Computed values

According to PBE+D3(BJ), a neutral Se-site vacancy (site 3 of 3) in ordered WS₀.₅Se₁.₅ (space group P-1, triclinic) (relative to the pure elements, supercell of 24 atoms) has a defect formation enthalpy ΔHf of 3.01 eV.
At the PBEsol level, Pd3Hg (space group P63/mmc) (remark: doubtful) shows a density of states N(E) averaged over approximately EF ± 0.4 eV of 0.785 states/eV per atom.
At the PET-OMAD-S (machine-learned potential) level, the (110) cubic ZrC surface (8.3 Å slab) shows a specific surface energy of 3.45 J/m². As measured, ZrC (Fm-3m) has a mean surface energy of 0.9 J/m².
At the HSE06 level, a thin film exposing the (110) face of TiSnS₄ (film thickness ~8 Å, plane indexed on the ordered lattice, Te replacing the outermost S atoms) shows an ionization potential of 6.00 eV.
According to PBE+D3, a sheet of α-SnO (space group P4/nmm) (1 layer) has a calculated bandgap of 3.03 eV. In experiments on SnO (P4/nmm), the optical gap is 4.2 eV (nanostructure, 1 layer, electron energy-loss onset).
At the r2SCAN level, Ti₂WSi₂Ge₄ (space group C2, monoclinic) shows a density of states N(E) averaged over approximately EF ± 0.4 eV of 0.305 states/eV per atom and a mixing energy relative to Ti₂WGe₆ and Ti₂WSi₆ in the C222 structure of 24.61 meV/atom.
According to PBEsol, the (110) L21 Ni₂MgSn surface (6.5 Å slab) has a density of states N(E) averaged over approximately EF ± 0.2 eV of 0.601 states/eV per atom.
At the PBE+D3(BJ) level, a two-dimensional (2D) nanosheet of BiSbSeTe₂ (space group R3m, rhombohedral) (3 ML) shows a cleaving energy of 0.45 J/m².
At the PBEsol level, the (11-20) surface of Hf2N2S (space group P63/mmc) (3.6 Å film) shows a conduction band minimum below the vacuum level of 4.44 eV.
At the PBE level, neutral antisite W on the Ti sublattice in TiWAl₄ (space group Amm2, orthorhombic) (relative to the pure elements, supercell of 36 atoms) shows a defect formation enthalpy ΔHf of 1.53 eV.
According to PBE, In2GaAlAs2N2 (space group Pm) has a D_calc of 5.439 g/cc, a mean nearest-neighbour (NN) spacing of 2.157 Å, a cell parameter a of 6.189 Å, a lattice constant b of 3.790 Å, a unit cell dimension c of 6.565 Å and an interaxial angle β in the conventional cell of 91.22 degrees.
At the PBE level, the (11-20) YCuOTe surface (space group P3m1, trigonal) (4.0 Å slab) shows a conduction band minimum below the vacuum level of 2.48 eV.
At the revPBE level, the (110) Co₂PtAl surface (space group Pmmm, orthorhombic) (8.5 Å slab) shows an electron work function of 4.59 eV.
According to r2SCAN, the (10-10) hexagonal ZnSe surface (10.4 Å slab) has an ionization potential of 5.92 eV. Experiment gives ZnSe (phase not stated) an ionisation energy of 6.82 eV (photothreshold).
According to PBE, the (0001) SnO₂ surface (space group P3₂21, trigonal) (6.3 Å slab) has an ionization potential of 7.73 eV. In experiments on SnO2 (rutile, P42/mnm), the ionisation energy is 8.5 eV.
According to PBEsol, CuAl₃ (space group P-3m1, trigonal) has an atomic volume of 14.8 A^3/atom.
According to PBEsol, a neutral N-site vacancy (site 1 of 2) in HfTaN₂ (space group Amm2, orthorhombic) (relative to the pure elements, supercell of 36 atoms) has a defect formation enthalpy ΔHf of 3.10 eV.
At the PBE level, a thin film exposing the (001) face of WSi₂ (t ≈ 8 Å, outermost Si atoms replaced with Ge) shows a density of states N(E) averaged over approximately EF ± 0.2 eV of 0.577 states/eV per atom.
According to HSE06@PBE, the (010) InGaAlP₃ surface (space group Cm, monoclinic) (3.9 Å slab) has a conduction band minimum below the vacuum level of 3.41 eV.
At the PBE+D3 level, a sheet of InGaSSe (space group R3m) (2 layers) shows a calculated min. direct gap of 1.216 eV.
At the PBE+D3(BJ) level, S-site N (site 5 of 6) in WMoS₃Se (space group P3m1, trigonal) (1/18 substitution) (remark: doubtful) shows a total spin magnetic moment of the cell of 0.117 μB and a largest atomic spin magnetic moment of 0.023 μB.
According to PBE, monoclinic ZrO₂ (space group P2₁/c, monoclinic) has a cell parameter a of 5.190 Å, a lattice constant b of 5.243 Å and a unit cell dimension c of 5.379 Å. Experiment gives it a = 5.148, b = 5.203, c = 5.316 Å (on the paper's own axes).
At the PBE+D3 level, the (11-20) ordered In₀.₅Al₀.₅N surface (space group P3m1, trigonal) (8.3 Å slab) (remark: doubtful: it includes the strain energy of another functional's geometry) shows a specific surface energy of 1.55 J/m².
According to PBEsol, the (10-10) surface of wurtzite GaP (space group P63mc) (13.3 Å film) has a conduction band minimum below the vacuum level of 3.96 eV. When GaP (F-43m) is measured, the electron affinity is 3.75 eV.